Crystal  Symmetry  Theory  Formation enthalpy [eV per atom]  measured
EuGd2Te4  P2/m  r2SCAN  -1.7  -
Y6Tl2N  Fm-3m, No. 225  r2SCAN  -0.7  -
CaMn4Al8  I4/mmm, No. 139  r2SCAN  -0.3  -
bismuth tungstate  Aea2, No. 41  HSE06  -1.6  Bi2WO6 (Pca21): formation enthalpy -1441 kJ/mol (oxide-melt solution calorimetry)
Ti2GaGe3  Amm2, No. 38  r2SCAN  -0.5  -
BeAl2S4  I-42m, No. 121  r2SCAN+rVV10  -1.3  -
CdInSbTe  R3m, No. 160  HSEsol  -0.4  -
VMnCoGa  P-43m, No. 215  r2SCAN  -0.3  -
Nb4WSe10  R3m, No. 160  r2SCAN+rVV10  -0.9  -
B2AsP  I-42d  r2SCAN  -0.3  -
BaSrLaBiO6  P-1, No. 2  HSE06  -2.4  -
Ba3LaO4  C2/m, No. 12  r2SCAN  -2.9  -
Tm2Au2Sn  P4_2/mnm, No. 136  r2SCAN  -0.9  -
AgCu2AsTe4  I-4, No. 82  r2SCAN+rVV10  0.0  -
Ca2ScSbO6  P21/c  r2SCAN  -3.0  -
Tm5Rh4Ge10  P4/mbm, No. 127  r2SCAN  -0.8  -
Ta8Al  I4/mmm, No. 139  r2SCAN+D4  -0.1  -
Nb3AlC2  P63/mmc  PBEsol  -0.6  -
MgInF5  C2/c, No. 15  r2SCAN  -3.2  -
Cu6MnTaSe8  F-43m  HSE06  -0.5  -
BiRhTe  P2_13, No. 198  r2SCAN+rVV10  -0.4  -
Li4TiO4  Cmcm  r2SCAN  -2.6  -
half-Heusler lithium zinc arsenide  -  r2SCAN+rVV10  -0.6  -
Pd2Ag2Al  I4/mmm, No. 139  r2SCAN  -0.5  -